Calculated properties

LDA against the same structure relaxed again run on strontium dioxide (SrO2) (I4/mmm), compare: structure finished: total energy in the local density approximation minus that of the lower structure in the attempt's report = 16 meV/atom
B3LYP run on PbCd7BeSi7As12P4 (P1) finished: E_form = -0.19 eV/atom
PBEsol ΔSCF, scaled to measurement run on YCaSiO3N (Pnma) finished: estimated position of the lowest-energy 4f–5d absorption of trivalent cerium = 2.39 eV
r2SCAN meta-GGA run on AlBaLiAs2 (Fddd), (1 0 3) surface plane finished: E_surf = 0.52 J m-2
r2SCAN meta-GGA run on Y4Rh3Pt9 (R-3m) finished: mean atomic volume = 18.0 Å^3/atom
r2SCAN meta-GGA run on Li7AgCo8C32O32 (R3m) finished: E_form = -0.81 eV/atom
PBE0 run on BiLaCaO2F4 (I4mm) finished: E_form = -3.30 eV/atom
QSGW with the vertex run on thortveitite-type In2Ge2O7 (C2/m) finished: vertex-corrected QSGW band gap = 5.47 eV, minimum vertical gap Eg,dir at the vertex-corrected QSGW level = 5.53 eV; vs measured: band gap = 4.43 eV
HSE06 hybrid DFT run on WYN3 (C2/c) finished: E_form = -1.03 eV/atom
r²SCAN+rVV10 run on KGa3Cl8 (P2/c) finished: STH binding energy = 1.14 eV, ε_STH − ε_VBM = 2.73 eV
r2SCAN meta-GGA run on manganese mononitride (MnN) (P4/mmm) finished: dominant facet family's share of the equilibrium crystal shape (ECS) area = 70 %
HSE06+D3 run on ordered ZnSe0.2S0.8 (R3m) finished: total magnetic moment per atom = 0.00 μB/atom
r2SCAN meta-GGA run on KNaLa2O4 (Pmma) finished: total magnetic moment per atom = 0.00 μB/atom
r2SCAN meta-GGA run on Ga10As13I3 (Pm-3) finished: E_form = -0.23 eV/atom
r²SCAN+rVV10 run on NiIrSn2 (Pnnm), (120) surface, no spin finished: E_surf = 1.60 J m-2
r2SCAN meta-GGA run on CaO (I4/m) finished: electron DOS mass = 1.10 m₀, valence-band DOS effective mass = 2.36 m₀, minimum interband spacing to the next-higher band over near-edge electron states = 1.15 eV, effective electron mass mn* in the direction of lowest mass = 1.05 m₀, m*e along the heaviest axis = 1.71 m₀, magnitude of the exchange splitting of the conduction band edge = 0.00 eV; vs measured: CaO (phase not stated): electron mass = 0.68 m_e (700 to 800 K, polaron, Hall mobility)
r2SCAN meta-GGA run on TlLiSiO4 (Pnma) finished: E_form = -2.08 eV/atom
r2SCAN meta-GGA run on Ga2Ti3N2 (P-3m1) finished: B0 = 167 GPa
r2SCAN meta-GGA run on B82-AlZr2 (P6_3/mmc), (10-13) surface plane finished: work function φ = 3.61 eV
r2SCAN meta-GGA run on Ta2TiCO2 (Amm2), (0 1 0) surface plane finished: work function φ = 4.13 eV
DFT (PBEsol) run on Sn3Pt2Ca (Pn-3m) finished: crystallographic density Dx = 9.61 g cm⁻³, E_hull (compound itself excluded from the hull) = 43 meV/atom, Fermi-level density of states = 0.31 per eV per atom
HSE06 hybrid DFT run on CaPdO3 (Pnma) finished: computed direct band gap = 1.70 eV, computed band gap with SOC = 1.56 eV
r2SCAN meta-GGA run on NiAg2O2 (C2/m) (remark: the magnetic order is undecided) finished: total magnetic moment per atom = 0.00 μB/atom
r2SCAN meta-GGA run on B6AsN4 (P3) finished: mean atomic volume = 11.1 Å^3/atom